First-principles data

Compound; Space group; System; Method; Calculated minimum direct band gap [eV]; expt.
La2ZnHfO6; Fm-3m; on the lattice of La2ZnTiO6; GGA-PBEsol; 2.255; -
cubic La2ZnTiO6; Fm-3m, No. 225; -; PBE+U; 2.980; La2ZnTiO6 (P21/c): band gap = 3.9 eV (powder, diffuse reflectance)
rhombohedral In3GaAl4O12; R3, No. 146; at p = 20 GPa; r²SCAN+rVV10; 3.813; -
InGaSe2; -; free-standing 2D crystal; GGA-PBE; 1.630; -
γ-P3N5; -; -1.2% equibiaxial strain in (001); HSE06@PBE; 4.731; -
Sn3Si7; R3m; -; HSE; 0.684; -
TiSSe; -; free-standing 2D crystal, in the SnSSe lattice; GGA-PBEsol; 0.574; -
M'-type LuTaO4; -; -1% [010] uniaxial strain; HSE06@PBE; 6.295; -